Computed values

cubic ordered GaAs$_{0.75}$P$_{0.25}$ [P$\bar{4}$3m], substitutional antimony impurity at the phosphorus site, 1-in-4 replacement; PBEsol; computed largest E$_g$ near the Fermi energy: 0.591 eV; computed energy separation between the highest filled and lowest empty states: 0.591 eV [experiment: GaAs0.75P0.25 (alloy, F-43m): band gap 1.72 eV (film, photoluminescence)]